At the BEEF-vdW level, the (112̄0) face of InHgPSe (R3m) (8.4 Å film) shows a calculated direct band gap of 1.018 eV.
According to PBEsol, intermetallic Fe₂PtNi₅ (Pbam) has an enthalpy of formation of -0.11 eV per atom.
According to r2SCAN, a neutral H interstitial in PtNi6Ge (P-6m2) (24-atom cell, from the pure elements) (remark: doubtful: it includes the strain energy of another functional's geometry) has an E_f of 0.00 eV.
At the r²SCAN+rVV10 level, the (100) face of Y₅CS₅ (C2/m) (11.5 Å film) shows a N(E) within ~0.2 eV of E_F of 0.212 states/eV per atom.
According to PBEsol, CoNi4 (I4/m) has a volume per atom of 10.4 Å³ per atom.
At the r2SCAN level, Sn substituting for Ga in Y2GaSi2 (P4/mbm) (1 in 6) shows a N(E) within ~0.4 eV of E_F of 0.353 states/eV per atom.
At the MS0 level, a Lu dopant on a La site in intermetallic LaPtAuAl₅ (Imm2) (1 in 4) shows a N(E) within ~0.4 eV of E_F of 0.305 states/eV per atom.
At the r2SCAN level, the (110) surface of InGaSb2 (I-42d) (6.7 Å film) shows an electron affinity of 4.42 eV.
At the r2SCAN level, a Sc dopant on a Zr site in Hf₃ZrBi₂P₂ (hafnium zirconium bismuth phosphide) (P3m1) (1 in 4) shows an a-axis length of 3.844 Å, a c lattice constant of 13.42 Å, a mean dopant-site bond length (CN = 3) of 2.611 Å and a volume change per atom of 0.099 %.
According to r2SCAN, a Pb dopant on a Sn site in intermetallic Sc₆AlSn (P4/mmm) (1 in 4) has an energy of substitution of 0.47 eV.
According to RPA@r²SCAN, CrMoC (chromium molybdenum carbide) (Ima2) has an enthalpy of formation of 0.15 eV per atom.
According to DSH+SOC, neutral Se on the Te site in Pb₄SSe₂Te (R3m) (32-atom cell) (remark: doubtful: the cells may differ in a second way, such as a distortion that only some of them made, so their differences needn't come from the stated change) has a calculated max. energy gap near E_F of 0.228 eV and a calculated highest occupied to lowest unoccupied eigenvalue gap of 0.228 eV.
According to rev-vdW-DF2, SnAl₂IBr₅ (P1) has a ΔE_mix vs. R3 Al₂SnI₆ and R3 Al₂SnBr₆ of 0.905 meV/atom.
At the HSE06 level, the (001) face of intermetallic Mg₂YAu (Cmcm) (12.0 Å film) shows a work function φ of 3.23 eV.
According to PET-OMat-S (machine-learned potential), MgCoAs (magnesium cobalt arsenide) (Pnma) (remark: without LO-TO splitting) has a highest optical phonon frequency at Γ of 285 1/cm.
At the r2SCAN level, M-YTaO4 (C2/c) shows an a-axis length of 6.989 Å, a cell length b of 10.97 Å and a c lattice constant of 5.059 Å. Measurements on it find b = 10.931 Å (powder X-ray diffraction, on the paper's own axes).
According to r2SCAN, neutral Sn on the Cu site in intermetallic Pd₂CuSn (P4/mmm) (32-atom cell) has a N(E) within ~0.4 eV of E_F of 0.474 states/eV per atom.
According to MS2, BaSrSn₂F₁₂ (barium strontium tin fluoride) (R3̄m) (remark: doubtful: it includes the strain energy of another functional's geometry) has an enthalpy of formation of -3.02 eV per atom.
According to GW (G0W0@r²SCAN), Pb substituting for Li in Li2GeF6 (P42/mnm) (1 in 8) has a calculated highest occupied to lowest unoccupied eigenvalue gap of 4.084 eV.
According to r²SCAN+D3(BJ)+SOC, neutral Mg on the Pd site (6-fold site) in intermetallic MgZrPd (P31m) (27-atom cell) (remark: doubtful: the average over energy may be far from the value at the Fermi level itself, and can even change the other way) has a N(E) within ~0.4 eV of E_F of 0.790 states/eV per atom.
According to r2SCAN, the (110) face of intermetallic MgYCu₂ (Fm3̄m) (4.6 Å film) has an average nearest-neighbor distance ⟨d_NN⟩ of 2.660 Å, a z_max − z_min of the slab's atomic positions of 2.751 Å and a min. internuclear distance of 2.649 Å.
According to HSE06, the (110) surface of KBaSb (F-43m) (8.6 Å film) has an electron affinity of 2.21 eV.
At the r2SCAN level, the (112̄0) face of intermetallic ScAl₂ (P6/mmm) (11.1 Å film) shows a work function φ of 4.32 eV.
At the PBEsol level, a neutral Se-on-Hg antisite (site 5 of 6) in Hg6ZnSe3Te4 (Cm) (42-atom cell, from the pure elements) shows an E_f of 1.42 eV.
According to HSE06, N substituting for O in anti-CdI2-type Ti2O (P-3m1) (5.56% N) has a N(E) within ~0.4 eV of E_F of 0.249 states/eV per atom.
At the vdW-DF-cx level, the (0001) surface of VRh3 (P63/mmc) (12.8 Å film) shows a work function φ of 5.22 eV.
At the r2SCAN level, a neutral Fe vacancy (site 2 of 2) in Ba2LaFe3O9 (P-3m1) (45-atom cell, from the pure elements) shows an E_f of 4.22 eV.
At the PBEsol level, the neutral O interstitial in HfNb₂AlC₂ (hafnium niobium aluminum carbide) (P6₃/mmc) (48-atom cell) shows a N(E) within ~0.4 eV of E_F of 0.308 states/eV per atom.
At the HSE06 level, CaPdNiP₂ (calcium palladium nickel phosphide) (I4̄m2) shows a N(E) within ~0.2 eV of E_F of 0.316 states/eV per atom.
According to PBEsol, the (11-20) surface of CoPdNi2 (P-6m2) (3.8 Å film) has a N(E) within ~0.2 eV of E_F of 1.381 states/eV per atom, a spin polarization near E_F of -73.04 % and a maximum spin magnetic moment on a single atom of 1.995 μB.
At the SevenNet-0 (machine-learned potential) level, a Sn dopant on a Ga site in Al₂GaAsSb₂ (I4̄m2) (1 in 5) shows an energy of substitution of 0.54 eV.
According to r²SCAN+D3(BJ), As substituting for S (site 1 of 3) in wurtzite-stannite Cu2ZnGeS4 (Pmn21) (1 in 16) (remark: doubtful: it includes the strain energy of another functional's geometry) has an energy of substitution of 1.68 eV.